Computed values

r2SCAN+SOC gives tetragonal Nb-W-Mo compound NbW5Mo4(110) surface (space group P4/mmm, no. 123) (8.9 Å film) (remark: doubtful) a density of states within about 0.2 eV of the Fermi level of 0.695 states/eV per atom.
DFT (PBEsol) predicts that a film with its surfaces parallel to the (110) planes of Sc3GaO (scandium gallium oxide) (about 13 Å thick (on the ordered crystal's own axes), with In for the outermost Sc) has a work function of 4.03 eV.
vdW-DF-cx gives the neutral point defect In(i) in rhombohedral Ba-Au-In compound BaAu2In (space group R-3m, no. 166) (32-atom cell) a density of states within about 0.4 eV of the Fermi level of 0.544 states/eV per atom.
MACE-MPA-0 (machine-learned potential) gives the (010) surface plane of orthorhombic VNb2TaO8 (vanadium niobium tantalum oxide) (space group Imm2, no. 44) (3.4 Å film) (remark: not the ground state) a surface energy of 0.88 J/m².
TM predicts that tetragonal Nb-Rh compound NbRh (space group P4/mmm, no. 123) has a density of states within about 0.2 eV of the Fermi level of 0.827 states/eV per atom and a mean Fermi velocity of 6.062 10⁵ m/s.
DFT (PBEsol) predicts that Os substituting for Fe (site 2 of 3) in Fe6GaSi (space group P4/mmm) (4.17% Os) has a density of states within about 0.4 eV of the Fermi level of 1.010 states/eV per atom, a spin polarisation near the Fermi level of 5.23 %, a net spin moment of the cell of 40.24 μB and a largest spin moment on one atom of 2.563 μB.
r2SCAN meta-GGA gives trigonal Ba-Ag-In compound Ba2Ag6In (space group P-3m1, no. 164) a volume of 25.0 Å³ per atom.
r2SCAN meta-GGA predicts that MgHg4STeSe3 (space group Pm) has a volume of 29.5 Å³ per atom.
Experiment gives bulk CdZnSe2 (alloy, F-43m) a band gap of 2.1 eV (experimental value quoted from Adachi's 2009 compilation). HSE06 hybrid DFT predicts that the (11-20) surface plane of rhombohedral CdZnSe2 (cadmium zinc selenide) (space group R3m, no. 160) (8.3 Å film) has a theoretical band gap of 2.51 eV.
r2SCAN meta-GGA predicts that Ti substituting for Y in YSc4Hf (space group Amm2) (1 in 6) has a substitution energy of 0.28 eV.
HSE06 hybrid DFT gives the point defect In(Si) in hexagonal pentatitanium trisilicide (1 in 12) a substitution energy of 2.45 eV.
DFT (PBEsol) gives orthorhombic Ca-Mg-Cu compound CaMg5Cu2(010) surface (space group Immm, no. 71) (12.3 Å film) (remark: doubtful) a density of states within about 0.2 eV of the Fermi level of 0.596 states/eV per atom.
DFT (PBEsol) predicts that monoclinic In5NP3As (space group Cm, no. 8) has a lowest optical phonon at the zone centre (negative if imaginary) of 45.77 cm⁻¹.
rVV10 gives tetragonal CaNiAsN(100) surface (space group P4/nmm, no. 129) (5.5 Å film) (remark: doubtful: it includes the strain energy of another functional's geometry) a surface energy of 1.21 J/m².
DFT (PBEsol) gives orthorhombic Zr2Ru3PdSi3 (zirconium ruthenium palladium silicide) (space group Amm2, no. 38) a lowest optical phonon at the zone centre (negative if imaginary) of 98.79 cm⁻¹.
r2SCAN meta-GGA gives the neutral point defect Bi(Na) in rhombohedral Cs-Na-Bi compound CsNa2Bi (space group R-3m, no. 166) (32-atom cell) a mean outward shift of the defect site's first shell of neighbours of -0.056 Å and a largest shift of a host atom of 0.383 Å.
PET-MAD-S 1.6 (machine-learned potential) gives Sr4Zn (space group I4/m) (remark: without LO-TO splitting) a highest zone-center phonon frequency of 107 cm⁻¹.
BLYP gives L21 NbCo2Ga(110) surface (8.3 Å film) a density of states within about 0.2 eV of the Fermi level of 0.905 states/eV per atom, a spin polarisation near the Fermi level of 4.19 % and a largest spin moment on one atom of 0.363 μB.
r2SCAN meta-GGA predicts that tetragonal Ir-Co-Ni-Al compound IrCo2Ni2Al5 (space group P4mm, no. 99) has a lattice constant a of 2.902 Å, a lattice constant c of 14.26 Å, a density of 7.778 g/cm³, a mean distance to the nearest neighbour of 2.481 Å and a shortest distance between two atoms of 2.463 Å.
vdW-DF-cx gives tetragonal Y-Au-Zn compound Y4Au3Zn(110) surface (space group P4/mmm, no. 123) (7.5 Å film) (remark: doubtful) a density of states within about 0.2 eV of the Fermi level of 0.817 states/eV per atom.
MACE-MPA-0 (machine-learned potential) gives monoclinic Au2SiO3 (space group Cc, no. 9) a shear modulus (Hill average) of 17.52 GPa, a Young's modulus (Hill average) of 48.83 GPa, a highest zone-centre vibration of the computed cell of 961.9 cm⁻¹, a Poisson's ratio (Hill average) of 0.394, a longitudinal speed of sound in a polycrystal of 3.391 km/s and a transverse speed of sound in a polycrystal of 1.421 km/s.
SOGGA11 predicts that D022 vanadium trialuminide has a density of states within about 0.4 eV of the Fermi level of 0.319 states/eV per atom.
r2SCAN+rVV10 predicts that the (010) surface plane of orthorhombic SrGaP (strontium gallium phosphide) (space group Pnma, no. 62) (9.1 Å film) has a theoretical band gap of 0.00 eV.
BLYP predicts that LaIr2Si2 (space group Fmmm) has a density of states within about 0.4 eV of the Fermi level of 0.402 states/eV per atom.
r2SCAN+rVV10 predicts that the neutral point defect V(Sr) in double perovskite Sr2CoNbO6 (space group Fm-3m, no. 225) (40-atom cell) (remark: doubtful) has a net spin moment of the cell of 18 μB.
DFT (PBEsol) predicts that monoclinic CaPdGe (calcium palladium germanide) (space group P2_1/c, no. 14) has a theoretical band gap of 0.00 eV.
DFT (PBEsol) predicts that P substituting for Ge in Sn2GeSi2 (space group C2/m) (1 in 6) has a density of states within about 0.4 eV of the Fermi level of 0.296 states/eV per atom.
HSE06 hybrid DFT predicts that orthorhombic Sr-Zn-Ga-Sn compound SrZnGa2Sn (space group Imm2, no. 44) has a theoretical band gap of 0.00 eV.
r2SCAN+rVV10 predicts that rhombohedral Sc-Ru-Zn-Ga compound Sc4Ru2ZnGa(11-20) surface (space group R-3m, no. 166) (11.4 Å film) has a work function of 3.87 eV.
DFT (PBEsol) gives triclinic RuNi3InSi7 (ruthenium nickel indium silicide) (space group P1, no. 1) (close pair) a density of states within about 0.4 eV of the Fermi level of 0.291 states/eV per atom and an interaction energy of the pair (negative for attraction) of -0.286 eV.
rMS-RPBEl gives orthorhombic Ta-Nb-W-Ir compound Ta4Nb3WIr2 (space group Amm2, no. 38) (remark: doubtful: it includes the strain energy of another functional's geometry) an energy of mixing from Ta2W2Ir and Ta2Nb2Ir in the I4/mmm structure of -19.11 meV/atom.
HSE06 hybrid DFT gives the (010) surface plane of monoclinic Na2Cu2ZrS4 (sodium copper zirconium sulfide) (space group C2/m, no. 12) (5.5 Å film) a mean distance to the nearest neighbour of 2.409 Å, a distance between the film's outermost nuclei of 6.034 Å and a shortest distance between two atoms of 2.192 Å.